Simulation summary

When ordered Ta1.5Nb0.5Re in #123 is calculated with DFT (PBEsol), the elastic constant C33 is 414.9 GPa, the elastic constant C44 is 117.6 GPa, the Poisson's ratio (Hill average) is 0.296, the longitudinal speed of sound in a polycrystal is 4.999 km/s, the transverse speed of sound in a polycrystal is 2.689 km/s and the elastic Debye temperature is 351.5 K.
When In2S in #164 is calculated with HSE06 hybrid DFT, the density of states within about 0.2 eV of the Fermi level is 0.257 states/eV per atom and the mean Fermi velocity is 6.880 10⁵ m/s.
We ran r2SCAN meta-GGA on ZnGeAs2 in #115 (remark: without LO-TO splitting) and found that its highest zone-center phonon frequency is 283 cm-1. In experiments on ZnGeAs2 (I-42d), the highest zone-centre phonon is 276 cm⁻¹ (room-temperature micro-Raman).
When IF3 in #36 is calculated with PBEsol+D3 (remark: doubtful; without LO-TO splitting), the highest zone-center phonon frequency is 548 cm-1.
We ran DFT (PBEsol) on thortveitite-type Y2Si2O7 ((001)-plane biaxial strain: +2%, cell clamped out of plane) and found that its energy relative to the unstrained cell is 10.56 meV/atom and its mean in-plane stress, positive in tension is 6.285 GPa.
We ran DFT-LDA on In5N2As2Sb in R3m (remark: doubtful: it includes the strain energy of another functional's geometry) and found that its formation energy is 0.10 eV/atom.
We ran r2SCAN meta-GGA on w-BN in #186 (+0.75% shear, axes [11-20] and [1-100]) and found that its theoretical band gap is 5.72 eV. Measurements on unstrained BN (phase not stated) find a band gap of 5.9 eV (298 K).
We ran DFT (PBEsol) on ordered PbSnSe0.5Te1.5 in #160 ((0001) in-plane biaxial strain of +0.5%) and found that its theoretical smallest direct gap is 0.147 eV.
When Ti3Zn2Al in P4/mmm is calculated with SOGGA, the density of states within about 0.2 eV of the Fermi level is 0.982 states/eV per atom.
We ran r2SCAN meta-GGA on InAlGa2Sb3As in Pm and found that its formation energy is -0.23 eV/atom.
We ran DFT (PBEsol) on Mg2Y6Ga3Si in #107 ((001) in-plane biaxial strain of -0.8%) and found that its lowest optical phonon at the zone centre (negative if imaginary) is 79.03 cm⁻¹.
We ran DFT (PBEsol) on KC2N2I in #12 and found that its mean electronic relative permittivity is 2.630 and its long-wavelength refractive index (mean over directions) is 1.622.
We ran DFT (PBEsol) on RbLiMgS2 in #119 and found that its lowest optical phonon at the zone centre (negative if imaginary) is 59.56 cm⁻¹, its mean electronic relative permittivity is 3.856, its long-wavelength refractive index (mean over directions) is 1.964 and its birefringence (extraordinary less ordinary index) is -0.074.
When L10 MnAl ((110) in-plane biaxial strain of -0.8%) is calculated with SevenNet-l3i5 (machine-learned potential) (remark: without LO-TO splitting), the highest zone-center phonon frequency is 320 cm-1.
We ran DFT (PBEsol) on Ni2Ag3 in #166 and found that its bulk modulus is 151 GPa.
When NaAlI4 in #82 is calculated with DD-r2SCANH, the theoretical band gap is 6.27 eV.